Computed values

| compound | symmetry | system | theory | remark | result | experiment |
|---|---|---|---|---|---|---|
| ordered Cd0.5Zn0.5Ga2O4 | F-43m | under biaxial strain of -2.4% in the (110) plane | DFT (LDA) | doubtful | hole mass (harmonic mean over directions) 1.816 m_e | - |
| AgMn4O8 | R-3m | under uniaxial strain of +1.6% in the [11-20] direction | MACE-MPA-0 (machine-learned potential) | - | energy relative to the unstrained cell -3.721 meV/atom; uniaxial stress, positive in tension 1.155 GPa | - |
| PbSnO2 | Cmc21 | pressure: 4.5 GPa | hybrid DFT (HSE06) | - | calculated smallest direct gap 2.123 eV | - |
| ZnSiO3 | Cm | - | HSE06@PBE | - | calculated smallest direct gap 3.002 eV | - |
| PtPdSi2 | Pmn21 | - | AM05 | - | formation energy -0.66 eV/atom | - |
| PbZrCl6 | Pmma | - | DFT (r2SCAN) | doubtful | density of states within about 0.4 eV of the Fermi level 0.311 states/eV per atom | - |
| Pb3Hf2O7 | I4/mmm | - | MACE-MPA-0 (machine-learned potential) | - | lowest optical phonon at the zone centre (negative if imaginary) -90.71 cm⁻¹ | - |
| Mg2EuPd3In | Pmmn | - | PBE+U | - | largest spin moment on one atom 6.740 μB | - |
| Na2TiMoO6 | R3 | under biaxial strain of +1.5% in the (0001) plane | rev-vdW-DF2 | - | mean electron effective mass 1.46 m_e | - |
| HfGeO4 | P-4m2 | - | hybrid DFT (HSE06) | - | calculated band gap 2.47 eV | - |
| A15 Nb3Ir | - | under biaxial strain of +2.4% in the (001) plane | DFT (r2SCAN) | - | volume 17.6 Å³/atom | unstrained Nb3Ir (Pm-3n): volume 16.92 Å³/atom (diffraction) |
| Sr2CaTi3O9 | P4/mmm | - | SevenNet-l3i5 (machine-learned potential) | - | volume 12.1 Å³/atom | - |
| InBSb2 | R3m | - | DFT (PBE) | - | density of states within about 0.2 eV of the Fermi level 0.210 states/eV per atom; mean Fermi velocity 4.473 10⁵ m/s | - |
| BiS2 | C2/m | under uniaxial strain of +1.6% in the [100] direction | DFT (PBEsol) | - | calculated band gap 1.02 eV | BiS2 (monoclinic high-pressure phase, C2/m): band gap 1.1 eV (powder, UV-Vis-NIR spectroscopy) |
| CuPt-ordered GaP0.5As0.5 | - | under uniaxial strain of -1.5% in the [0001] direction | HSE06@PBE | - | calculated smallest direct gap 1.520 eV | GaP0.5As0.5 (alloy, F-43m): smallest direct gap 2.04 eV (polycrystal, 1e+17 carriers per cm³, 300 K, electroreflectance) |
| ScBiSb2Te6 | - | 2D form, isotropic in-plane strain of +0.5% | DFT (PBE) | doubtful | ionization energy 4.82 eV | - |
| ZnGeN2 | P3m1 | lattice fixed to that of ZnSiN2 | PBE+D3 | without LO-TO splitting | highest zone-center phonon frequency 834 cm-1 | unstrained ZnGeN2 (Pna21): highest zone-centre phonon 785.9 cm⁻¹ (single crystal, polarized micro-Raman) |
| Ta2O5 | Pmmn | under biaxial strain of -2.25% in the (100) plane | PET-OMAD-S (machine-learned potential) | doubtful | energy relative to the unstrained cell 21.36 meV/atom; mean in-plane stress, positive in tension -11.04 GPa | - |
| Rb2SrSnIBr5 | Pmmm | - | PET-OMat-S+D3(BJ) (machine-learned potential) | without LO-TO splitting | highest zone-center phonon frequency 193 cm-1 | - |
| V2Se5 | Cmmm | - | DFT (PBEsol) | doubtful | density of states within about 0.2 eV of the Fermi level 0.480 states/eV per atom; spin polarisation near the Fermi level 1.44 % | - |
| Y2ZnP2Br2 | R3m | - | AM05 | doubtful: it includes the strain energy of another functional's geometry | formation energy -1.09 eV/atom | - |
| ordered Ge0.5Si0.5O2 | P-3m1 | - | optB88-vdW | - | formation energy -1.96 eV/atom | - |
| Sn2S3Se | - | sheet, +3% uniaxial strain along a shortest lattice vector | DFT (PBEsol) | - | ionization energy 6.39 eV | - |
| SbNbO4 | Cmmm | - | DFT (LDA) | - | formation energy -2.23 eV/atom | - |